Calculated properties

B1WC run on BeZn5SSe5 [Pm], at 0.5 GPa finished: calculated E_gap = 2.63 eV
DFT (r2SCAN) run on Nb6RuIr [Pm-3] finished: bulk modulus B = 229 GPa
DFT (LDA) run on AlO₄W [Cmmm], +2% isotropic strain within the (001) plane (remark: without LO-TO splitting) finished: highest optical phonon frequency at Γ = 852 cm⁻¹
DFT (PBEsol) run on Hf₃O₈Zr [P4̄m2], -0.75% isotropic strain within the (100) plane finished: volume per atom = 10.9 Å3/atom
MS-B86bl run on Ga₂GdIr₂ [I4/mmm], -1% strain applied along the [001] axis finished: total magnetic moment per atom = 1.44 Bohr magnetons per atom
hybrid DFT (HSE06) run on CdCl₆CsSc [P312] finished: E_form = -1.97 eV atom⁻¹
PET-OMat-S (machine-learned potential) run on Lu₂O₇Ti₂ [C2/m], -1.5% strain applied along the [001] axis finished: strain energy per atom = 1.272 meV atom⁻¹, longitudinal stress in uniaxial tension (+) or compression (−) = -1.862 GPa
PBEsol on HSE06 bands+SOC run on rock-salt MgTe finished: directionally averaged electron mobility at room temperature = 208.4 cm²/Vs, p-type carrier mobility at room temperature (orientational average) = 33.49 cm²/Vs
PET-OMat-S+D3(BJ) (machine-learned potential) run on In₃SbTe₄Zn [P1], cell parameters taken from ZnIn₃AsTe₄ (remark: without LO-TO splitting) finished: highest optical phonon frequency at Γ = 198 cm⁻¹
rigid-ion Morse (force field) run on Ba₃O₄Sr [Pm3̄m] finished: volume per atom = 19.9 Å3/atom
vdW-DF run on F₈MgNbO₂V [Cm] finished: calculated E_gap = 2.56 eV
SevenNet-0 (machine-learned potential) run on Ca₂CdSTe₂ [Immm] finished: E_form = -1.32 eV atom⁻¹
DFT (r2SCAN) run on Cu₂SSe₃SnZn [Cm] finished: calculated density = 5.417 g/cm3, mean nearest-neighbour (NN) spacing = 2.365 Å, unit cell dimension a = 7.917 Å, b lattice parameter = 7.968 Å, c = 5.638 Å, β (conventional cell) = 90.22 °
PET-OMAD-S (machine-learned potential) run on Be₂SeTe [I4̄2d] finished: bulk modulus B = 68 GPa
OFR2 run on AsMoP [C2/m] finished: E_form = -0.41 eV atom⁻¹
DFT (PBEsol) run on AuIn₄Ni [P4/mmm] (remark: without LO-TO splitting) finished: highest optical phonon frequency at Γ = 189 cm⁻¹
optB86b-vdW+U run on Ba₂O₄V [I4/mmm], +3% isotropic strain within the (100) plane finished: maximum local spin moment = 0.987 μ_B
DFT (PBEsol) run on CuIr₂Ta [P4/mmm] finished: volume per atom = 14.2 Å3/atom
DFT (PBEsol) run on GeMg₂O₄ [Fd3̄m] finished: volume per atom = 10.1 Å3/atom [expt.: volume 10.01 Å³/atom (diffraction)]
DFT (r2SCAN) run on Pd₆SbTa [P4/mmm] finished: N(E) within ~0.2 eV of E_F = 0.438 states/eV per atom
DFT (r2SCAN) run on Al₃GaS₃Se₃ [R3] finished: bulk modulus B = 91 GPa
MACE-MPA-0+D3(BJ) (machine-learned potential) run on BaCaS₂ [P6₃/mmc] finished: frequency of the lowest Γ-point optical mode (negative values denote imaginary frequencies) = 58.98 cm⁻¹
hybrid DFT (HSE06) run on Ga₃InSb₄ [P4̄3m] finished: calculated E_g^dir = 0.445 eV, directional harmonic mean hole mass ⟨1/m_h*⟩⁻¹ = 0.065 mₑ [expt.: Ga0.75In0.25Sb (alloy, F-43m): band gap 0.5 eV (polycrystal, 300 K, electrical and optical)]
DFT (r2SCAN) run on ScSi₂ [Cmcm] (remark: without LO-TO splitting) finished: highest optical phonon frequency at Γ = 454 cm⁻¹
OFR2 run on BaS₃ [Aea2], -2.4% strain applied along the [010] axis finished: volume per atom = 27.3 Å3/atom [expt.: unstrained BaS3 (P21212): volume 24.16 Å³/atom (diffraction)]
PET-MAD-S 1.6+D3(BJ) (machine-learned potential) run on PtS₄Se₂Sn₂ [C2/m] finished: E_form = -0.55 eV atom⁻¹
hybrid DFT (HSE06) run on Rb5Li3O4 [P-43m] finished: calculated E_gap = 2.82 eV
SCAN+rVV10 run on In₂Mg₂O₅ [R3m] (remark: doubtful: it includes the strain energy of another functional's geometry) finished: E_form = -2.31 eV atom⁻¹
DFT (r2SCAN) run on Mg3ZnO4 [Cmmm] finished: direction-averaged lattice contribution to the thermal conductivity at room temperature = 20.91 W/m-K, orientation-averaged phonon thermal conductivity at room temperature for isotopically pure material = 21.78 W/m-K
hybrid DFT (HSE06) run on GeO₂ [Pna2₁] finished: calculated E_g^dir = 5.793 eV [expt.: GeO2 (rutile, P42/mnm): band gap 4.6 eV]
DD-r2SCANH+SOC run on CaLiLuS₃ [C2/m] finished: calculated E_g^dir = 3.368 eV
SevenNet-0 (machine-learned potential) run on Al₃GaLa₄O₁₂ [P1̄] finished: volume per atom = 11.4 Å3/atom